DFT results

crystal; symmetry; system; functional; remark; result; experiment
Ga3Sc5N8; P4mm; -; SG4; -; theoretical VBM–CBM gap 0.27 eV; -
TeO3; R-3c; -; sX-LDA; -; theoretical VBM–CBM gap 2.76 eV; optical gap = 3.1 eV (at an unstated temperature, by diffuse reflectance)
cubic aluminium nitride; F-43m; +1.5% [001] uniaxial strain; PBEsol+D3(BJ); -; theoretical VBM–CBM gap 3.12 eV; unstrained AlN (zincblende, F-43m): band gap = 5.4 eV (298 K)
Heusler FeCo2In; Fm-3m; -; SevenNet-l3i5 (machine-learned potential); without LO-TO splitting; highest optical phonon frequency at Γ 208 1/cm; -
Zn2CdSeTe2; Imm2; -; PET-OMAD-S+D3(BJ) (machine-learned potential); -; "mean phonon thermal conductivity κ_ph at a temperature of 300 K 6.636 W m⁻¹ K⁻¹; lattice thermal conductivity (κ_xx + κ_yy + κ_zz)/3 at 300 K with one isotope per element 6.793 W m⁻¹ K⁻¹"; -
Ga5In2N6Sb; R3m; -; DFT-HSE06; -; volume per atom 14.8 Å3/atom; -
Co2VTiSb2; P-4m2; -; DFT-r2SCAN; -; enthalpy of formation -0.42 eV atom⁻¹; -
hafnium lead carbide MAX phase; -; +1.5% biaxial (0001) strain at constant perpendicular cell length; DFT-PBEsol; -; "density of states within about 0.2 eV of the Fermi energy 0.382 states/eV per atom; energy relative to the unstrained structure 7.972 meV atom⁻¹; average in-plane normal stress (+ tensile, − compressive) 4.772 GPa"; -
TaFeNiAl; F-43m; -; revTPSS; -; "density of states within about 0.2 eV of the Fermi energy 0.530 states/eV per atom; average electron speed at the Fermi level 2.276 10⁵ m/s; near-E_F spin polarization 12.96 %; max. atomic spin moment m_s 1.187 Bohr magnetons"; -
MgBi4O8; P-1; +1% biaxial strain in the (001) plane; HISS; -; "theoretical lowest direct bandgap 2.761 eV; energy relative to the unstrained structure 1.694 meV atom⁻¹; average in-plane normal stress (+ tensile, − compressive) 1.750 GPa"; -
Si2Te; Cmcm; at 2 GPa; optB88-vdW; -; volume per atom 25.0 Å3/atom; -
Au2RaBr6; Immm; -; DFT-PBEsol; -; Debye temperature from elastic constants 117.4 K; -